Computed values

α-MnO2, temperature: 700, grain: 20; Boltzmann equation in r2SCAN+U (remark: without scattering by spins); mean lattice thermal conductivity at 700 K by the Boltzmann equation in r2SCAN+U: 20.44 W/(m K); lattice thermal conductivity in its worst direction at 700 K by the Boltzmann equation in r2SCAN+U: 12.16 W/(m K); ratio of the best direction's lattice thermal conductivity to the worst's at 700 K by the Boltzmann equation in r2SCAN+U: 3.04; mean lattice thermal conductivity in grains of 20 nm at 700 K by the Boltzmann equation in r2SCAN+U: 7.92 W/(m K)
cubic Rb2AgScCl6 (Fm-3m); HSE; calculated band gap: 4.88 eV
tetragonal AgIn5Te8 (P-42m); DD-r2SCANH with spin-orbit coupling; calculated band gap: 1.04 eV [expt.: band gap = 1.11 eV (optical)]
YNiIn (P-62m); r²SCAN; bulk modulus: 93 GPa
AgAl3As2Te2 (P-4m2); r2SCANh, of the electrons alone, at long wavelengths; birefringence: 0.058; refractive index: 2.754
monoclinic BaTe3O7 (P21/c); r²SCAN; electron mass in the lightest direction: 1.33 mₑ; electron mass in the heaviest direction: 9.23 mₑ; electrons' distance to the next band at their edge: 0.20 eV; electrons' least distance to the next band, among the states near their edge: 0.00 eV; distance from the electrons' edge to the other spin's: 0.00 eV; hole mass in the lightest direction: 11.66 mₑ
monoclinic NaMnCl4 (P2/c); r2SCAN+rVV10; magnetic moment: 0.00 μB/atom
Mn3WO6 (R-3); r2SCAN+U, with HSE06's ε∞; highest vibration at Γ, with the longitudinal shift: 806 cm⁻¹; static birefringence: 1.348
monoclinic Ga2AlAsSe3 (Cm); r²SCAN; density: 4.62 g/cm³; energy above competing phases: 26 meV/atom; cohesive energy: 3.53 eV/atom
tetragonal CrTiTaO6 (P-421m); r2SCAN+U (remark: the magnetic order is undecided); largest atomic moment: 2.44 μB; magnetisation: 0.36 T; lead of parallel spins over the best other order: 0.0 meV per magnetic atom
cubic ordered Hf0.75Ti0.25C (Pm-3m); r2SCAN, from the Fermi surface; mean plasma frequency: 3.37 eV
rhombohedral ordered Mg0.8Hg0.2S (R3m); r²SCAN; lattice thermal conductivity along a at 300 K by the Boltzmann equation in r2SCAN: 9.06 W/(m K); lattice thermal conductivity along b at 300 K by the Boltzmann equation in r2SCAN: 9.06 W/(m K); lattice thermal conductivity along c at 300 K by the Boltzmann equation in r2SCAN: 1.19 W/(m K); free path beyond which half of the heat is carried at 300 K by the Boltzmann equation in r2SCAN: 19.7 nm; mean lattice thermal conductivity with one isotope of each element at 300 K by the Boltzmann equation in r2SCAN: 6.67 W/(m K); share of the heat-carrying phonons' scattering that is by four-phonon collisions at 300 K by the Boltzmann equation in r2SCAN: 19.8 %